When scandium tantalum nitride (Sc$_{4}$TaN$_{5}$) in Immm is calculated with r2SCAN+DMFT at 600 K, the magnetic-ion character at the poorer band edge in DMFT, set to 0 if gapless or if a wide band determines the gap is 0.00 %.
When the (100) surface of nickel tantalum oxide (Ni$_{2}$Ta$_{8}$O$_{15}$) in C2/c is calculated with r2SCAN (remark: perhaps lowered by a distortion), the surface energy γ is 1.16 J m-2.
When SrSiN$_{2}$ in Cmce is calculated with r2SCAN, the volume per atom is 13.7 A^3/atom. In the lab, SrSiN2 (P21/c) shows a volume of 13.71 Å³/atom (150 K, diffraction).
When SrHgSn in P63mc is calculated with HSE06 with spin-orbit coupling, the theoretical energy band gap is 0.00 eV.
We ran r2SCAN on Pd$_{4}$S (tetrapalladium sulfide) in P$\bar{4}$2$_{1}$c and found that its mass density is 10.20 g/cm3, its energy relative to competing phases is -2 meV per atom, its cohesion energy is 4.09 eV/atom and its D(E$_{F}$) is 0.49 per eV per atom. Measurements on it find a density of 10.27 g/cm³ (single crystal, 298 K).
We ran r2SCAN+U+rVV10 on Li4Sn3V5O16 in P1 (remark: the magnetic order is undecided) and found that its maximum on-site magnetic moment is 1.59 μ_B, its saturation magnetisation μ_0M_s is 0.35 T and its lowest energy among non-FM spin configurations, referenced to FM is -1 meV per magnetic atom.
When the (110) surface of zinc beryllium telluride (ZnBe$_{3}$Te$_{4}$) in I$\bar{4}$2m is calculated with r2SCAN, the surface energy γ is 0.40 J m-2.
When BaSrCeHfO$_{6}$ in P$\bar{1}$ is calculated with r2SCAN, the mass density is 6.91 g/cm3, the energy relative to competing phases is 40 meV per atom and the cohesion energy is 6.63 eV/atom.
We ran r2SCAN+rVV10 on lithium barium gallium sulfide (LiBa$_{2}$GaS$_{4}$) in P2$_{1}$/m and found that its shear modulus is 24 GPa and its Young's modulus is 61 GPa.
When MgTe6O13 in R-3 is calculated with r2SCAN, the volume per atom is 14.4 A^3/atom. Experiment gives it a volume of 14.15 Å³/atom (295 K, diffraction).
When the (100) surface of yttrium bismuth telluride (Y$_{4}$BiTe$_{3}$) in I4/mmm is calculated with r2SCAN+rVV10, the surface energy γ is 0.62 J m-2.
We ran MS2 on intermetallic RbZnBi in P6$_{3}$/mmc (type: half-Heusler) and found that its half-Heusler (C1_b) relative energy E$_{rel}$ is 292 meV per atom.
When the intermetallic MnRh$_{4}$Sn$_{6}$ (31$\bar{1}$) surface in I$\bar{4}$2m is calculated with r2SCAN, the surface energy γ is 1.18 J m-2.
We ran AFQMC on cohesion (with the RPA's size correction) on magnesium aluminum telluride (MgAl$_{2}$Te$_{4}$) in I$\bar{4}$ and found that its E$_{coh}$ (AFQMC) is 3.349 eV/atom and its relative correlation contribution to the cohesive energy is 40 %.
When Cr$_{3}$BO$_{6}$ in Pnma is calculated with r2SCAN, the mass density is 4.77 g/cm3, the energy relative to competing phases is 20 meV per atom and the cohesion energy is 5.83 eV/atom.
When CaZnOS (calcium zinc oxysulfide) in P6$_{3}$mc is calculated with r2SCAN, the ΔE$_{f}$ is -2.10 eV/atom.